Calculated properties

[PET-OMat-S (machine-learned potential)] ScTi3N4 [Pm-3m, no. 221]: shear modulus (Hill average) = 164.4 GPa, Young's modulus (Hill average) = 404.3 GPa, elastic constant C11 = 491.8 GPa, elastic constant C12 = 128.1 GPa, elastic constant C44 = 153.7 GPa
[PBEsol] AlNO4 [P21, no. 4]: shear modulus (Hill average) = 23.10 GPa, Young's modulus (Hill average) = 59.81 GPa, energy relative to the P3121 structure = 4.20 meV/atom, Poisson's ratio (Hill average) = 0.294, longitudinal speed of sound in a polycrystal = 5.503 km/s
[PET-OMat-S (machine-learned potential)] Mg6Zn2CN [P4/mmm, no. 123]: shear modulus (Hill average) = 43.31 GPa, Young's modulus (Hill average) = 107.2 GPa, elastic constant C11 = 123.3 GPa, elastic constant C12 = 39.73 GPa, elastic constant C13 = 41.10 GPa, elastic constant C33 = 123.1 GPa
[PBEsol] ZrSe2 [P21/c, no. 14]: shear modulus (Hill average) = 28.12 GPa, Young's modulus (Hill average) = 70.93 GPa, Poisson's ratio (Hill average) = 0.261, longitudinal speed of sound in a polycrystal = 3.784 km/s, transverse speed of sound in a polycrystal = 2.151 km/s
[MACE-MPA-0 (machine-learned potential)] Au2PdSn3 [P-3m1, no. 164]: shear modulus (Hill average) = 19.46 GPa, Young's modulus (Hill average) = 53.96 GPa, elastic constant C11 = 99.43 GPa, elastic constant C12 = 76.14 GPa, elastic constant C13 = 56.81 GPa, elastic constant C33 = 136.7 GPa
[PET-OMAD-S (machine-learned potential)] In2PSb [P3m1]: shear modulus (Hill average) = 22.04 GPa, Young's modulus (Hill average) = 57.66 GPa, elastic constant C11 = 77.81 GPa, elastic constant C12 = 37.92 GPa, elastic constant C13 = 29.34 GPa, elastic constant C33 = 103.7 GPa
[PET-OMat-S+D3(BJ) (machine-learned potential)] Mg3Bi2 [P-3m1, no. 164], keeping the Mg3Sb2 lattice: shear modulus (Hill average) = 15.42 GPa, Young's modulus (Hill average) = 42.53 GPa, elastic constant C11 = 73.89 GPa, elastic constant C12 = 57.87 GPa, elastic constant C13 = 43.38 GPa, elastic constant C33 = 89.96 GPa [expt.: unstrained Mg3Bi2 (P-3m1): shear modulus = 13.4 GPa (resonant ultrasound spectroscopy), Young's modulus = 36 GPa (by resonant ultrasound spectroscopy)]
[PET-MAD-S 1.6 (machine-learned potential)] ordered In1.5Ga1.5N2As [P3m1, no. 156]: shear modulus (Hill average) = 39.16 GPa, Young's modulus (Hill average) = 104.4 GPa, elastic constant C11 = 145.4 GPa, elastic constant C12 = 77.07 GPa, elastic constant C13 = 74.65 GPa, elastic constant C33 = 206.1 GPa
[MACE-MPA-0+D3(BJ) (machine-learned potential)] ordered Ba0.5Sr0.5ZrO3 [Fm-3m, no. 225]: shear modulus (Hill average) = 90.05 GPa, Young's modulus (Hill average) = 227.3 GPa, elastic constant C11 = 316.1 GPa, elastic constant C12 = 80.66 GPa, elastic constant C44 = 75.21 GPa, Poisson's ratio (Hill average) = 0.262
[PET-OMat-S (machine-learned potential)] WCrO6 [P4/mmm, no. 123]: shear modulus (Hill average) = 98.54 GPa, Young's modulus (Hill average) = 239.8 GPa, elastic constant C11 = 441.5 GPa, elastic constant C12 = 15.34 GPa, elastic constant C13 = 0.77 GPa, elastic constant C33 = 361.7 GPa
[EAM (force field)] FePd9 [P-6m2, no. 187]: shear modulus (Hill average) = 50.38 GPa, Young's modulus (Hill average) = 138.6 GPa, elastic constant C11 = 276.8 GPa, elastic constant C12 = 170.3 GPa, elastic constant C13 = 126.9 GPa, elastic constant C33 = 278.1 GPa
[MACE-MPA-0 (machine-learned potential)] NbSi3C2Ge2 [P3m1]: shear modulus (Hill average) = 39.91 GPa, Young's modulus (Hill average) = 108.6 GPa, elastic constant C11 = 205.1 GPa, elastic constant C12 = 101.1 GPa, elastic constant C13 = 83.00 GPa, elastic constant C33 = 224.6 GPa
[PET-MAD-S 1.6 (machine-learned potential)] Li4AgF5 [R-3m, no. 166]: shear modulus (Hill average) = 17.63 GPa, Young's modulus (Hill average) = 49.00 GPa, elastic constant C11 = 131.8 GPa, elastic constant C12 = 47.32 GPa, elastic constant C13 = 36.41 GPa, elastic constant C33 = 163.3 GPa
[PET-OMat-S+D3(BJ) (machine-learned potential)] HfSnCl8 [P2]: shear modulus (Hill average) = 6.09 GPa, Young's modulus (Hill average) = 15.44 GPa, Poisson's ratio (Hill average) = 0.268
[PET-OMat-S (machine-learned potential)] Co2PtNi [Pmmm, no. 47]: shear modulus (Hill average) = 94.86 GPa, Young's modulus (Hill average) = 241.8 GPa, Poisson's ratio (Hill average) = 0.275, longitudinal speed of sound in a polycrystal = 4.916 km/s, transverse speed of sound in a polycrystal = 2.740 km/s, elastic Debye temperature = 394.4 K
[PET-OMAD-S (machine-learned potential)] AgInCuSn [Pm, no. 6]: shear modulus (Hill average) = 12.68 GPa, Young's modulus (Hill average) = 35.82 GPa, Poisson's ratio (Hill average) = 0.412, longitudinal speed of sound in a polycrystal = 3.133 km/s, transverse speed of sound in a polycrystal = 1.212 km/s, elastic Debye temperature = 152.1 K